Simulation summary

Calculations on L11 PtCu (R-3m) (at 12 GPa) with LAK yield a volume of 13 Å³ per atom. Calculations on ordered InP0.5As0.5 (P-4m2, #115) (+1.2% equibiaxial strain in (001)) with PBE+D3 yield an energy relative to the unstrained cell of 1.725 meV/atom and a mean in-plane stress, positive in tension of 0.825 GPa. With PBE, we obtain for cubic MoC an energy of formation of 0.1 eV per atom. When MoC (phase not stated) is measured, the formation enthalpy is -28.5 kJ/mol (298.15 K). With rVV10, we obtain for the gallium nitride GaN (P-6m2, #187) a volume of 14 Å³ per atom. Experiment gives GaN (P63mc) a volume of 11.52 Å³/atom (diffraction).